Simulation summary

monoclinic Rb2CrO3 (C2/c, no. 15) by Meep, on r2SCAN with the gap of HSE06 => ER of the wire-grid polarizer (WGP) at 365 nm 0.1 dB, TM transmittance of the wire-grid polarizer at 365 nm 96 %
monoclinic Ca2GeO4 (P2_1/c, no. 14) by r2SCAN meta-GGA => lattice thermal conductivity κa at 300 K from r2SCAN BTE calculations 2.03 W/m-K, BTE-calculated b-direction phonon thermal conductivity κph at 300 K in r2SCAN 2.47 W/m-K, c-axis phonon thermal conductivity κph at T = 300 K (Boltzmann transport equation, r²SCAN meta-GGA) 2.14 W/m-K, phonon mean free path at 50% cumulative lattice thermal conductivity at 300 K (BTE, r2SCAN) 7.8 nm, directionally averaged lattice thermal conductivity κl at 300 K for a monoisotopic composition (Peierls–Boltzmann equation, r2SCAN) 2.22 W/m-K, 4ph scattering rate Γ_4ph normalised by the total rate for heat-carrying modes at 300 K (BTE with r2SCAN force constants) 17.5 %; vs experimental value: Ca2GeO4 (cunyite, Pnma): thermal conductivity 0.03 W/(cm K) (298 K, Cr4+-doped laser crystal)
monoclinic Pb4Zr3TiO12 (Pm, no. 6) by HSE06 hybrid DFT => HSE06 hole complexity factor 2.1, HSE06 hole effective mass along the lightest direction 0.59 m_e, largest principal hole effective mass (HSE06) 1.38 m_e, smallest HSE06-calculated vertical energy distance from the hole band to the next band near the VB edge 0.01 eV, assured HSE06 complexity factor for holes 2.1, assured hole density-of-states effective mass (HSE06) 1.23 m_e
tetragonal TaNbO4 (I4_1/a, no. 88) by HSE06 hybrid DFT => high-frequency dielectric constant 7.05, lowest optical phonon frequency at Γ 65 1/cm, highest phonon frequency at Γ with the non-analytical term correction 827 1/cm
Mg2In2S5 (P-3m1) by Boltzmann equation in r2SCAN+rVV10 => relative coherence contribution to the lattice thermal conductivity at 300 K (BTE, r2SCAN) 3.07 %, ratio of κL in the most conductive direction to that in the least conductive at 300 K (Boltzmann transport, r²SCAN) 5.91, lattice thermal conductivity along the least conductive direction at 300 K (BTE, r2SCAN) 1.34 W/m-K, mean fractional phonon linewidth at T = 300 K from r²SCAN Boltzmann transport calculations 2.45 %, ⟨κ_latt⟩ at 300 K (r2SCAN, plus dispersion for layers and chains) 5.72 W/m-K
orthorhombic In2O3 (Pnma, no. 62) by r2SCAN+rVV10 => mean atomic volume 11.6 Å³ per atom; vs experimental value: In2O3 (R-3c): volume 12.61 Å³/atom (diffraction)
defect chalcopyrite CdIn2Te4 by HSE06 hybrid DFT => Nv*K* (electrons, HSE06) 0.9, minimum eigenvalue of the electron effective mass tensor at the HSE06 level 0.13 m_e, effective mass m* of electrons along the axis of largest mass from the HSE06 hybrid functional 0.17 m_e, minimum vertical separation between the two lowest conduction bands near the CBM (HSE06) 0.78 eV, assured Fermi surface complexity factor for electrons from HSE06 0.9, assured conduction-band density of states effective mass at the HSE06 level 0.14 m_e
orthorhombic BaH2 by HSE06 hybrid DFT => calculated band gap 3.79 eV
monoclinic TiSiO3 (C2/m, no. 12) by r2SCAN+U+rVV10 => r2SCAN+U BTE 4ph share of heat-carrying phonon scattering at T = 300 K 5.0 %, r2SCAN+U BTE phonon MFP at 50% thermal conductivity accumulation at 300 K 87.4 nm
orthorhombic CdSbSe2Cl (Pnma, no. 62), (001) face by r2SCAN+rVV10 => γ_surf 0.33 J/m^2
monoclinic MgZr4N5 (C2/m, no. 12) by r2SCAN meta-GGA => mean atomic volume 11.8 Å³ per atom
orthorhombic Zr3AlC (Cmcm, no. 63), (130) face by r2SCAN meta-GGA => γ_surf 1.86 J/m^2